crystal & symmetry & case & functional & remark & computed VBM–CBM gap [eV] & experiment \\
\hline
Y$_3$Ga$_5$O$_{12}$ garnet & - & - & PBE0 & - & 6.08 & band gap = 6.6 eV (garnet, 298 K) \\
rutile tin dioxide & - & - & B3LYP & - & 2.83 & band gap = 3.62 eV (rutile, 298 K) \\
Ba$_3$Tb$_2$P$_4$S$_{16}$ & Pbcn & structure from r2SCAN relaxation & G₀W₀@HSE06 & 4f levels left out & 4.34 & - \\
T′-Nd2CuO4 & I4/mmm & - & PBE0 & 4f levels left out & 3.09 & - \\
half-Heusler YNiSb & - & structure from r2SCAN relaxation & B3LYP & - & 0.91 & - \\
sphalerite-type copper(I) fluoride & - & - & B3LYP & - & 0.79 & - \\
C-type scandium oxide & - & - & HSE & - & 5.71 & band gap = 5.9 eV (single crystal) \\
Tl$_2$TeBr$_6$ & P4/mnc & - & HSE & - & 2.85 & optical gap = 2.06 eV (optical) \\
LuCd$_4$O(BO$_3$)$_3$ & Cm & - & PBE0 & - & 4.45 & - \\
perovskite ytterbium ferrite & - & - & r2SCAN, corrected for spin-orbit coupling & - & 0.20 & optical gap = 2.1 eV (orthorhombic) \\
KV2O4(IO3)3 & Ima2 & on the r2SCAN structure & DD-r2SCANH with spin-orbit coupling & - & 3.42 & - \\
TlCr$_5$Se$_8$ & C2/m & structure from r2SCAN relaxation & HSE & - & 0.91 & - \\
orthorhombic Ag$_8$GeS$_6$ & - & structure from r2SCAN relaxation & HSE & - & 1.54 & band gap = 1.39 eV (single crystal, photocurrent quantum yield spectra) \\
orthorhombic perovskite strontium zirconate & Pnma & structure from r2SCAN relaxation & G₀W₀@PBE & - & 5.72 & - \\
half-Heusler ZrNiSn & F-43m & on the r2SCAN structure & mBJ & - & 0.47 & band gap = 0.45 eV (half-Heusler, single crystal, optical reflectivity with Kramers-Kronig analysis) \\
zinc antimonate & P4$_2$/mnm & structure from r2SCAN relaxation & HSE & - & 2.77 & band gap = 3.31 eV (single crystal, 295 K, UV-vis absorption edge) \\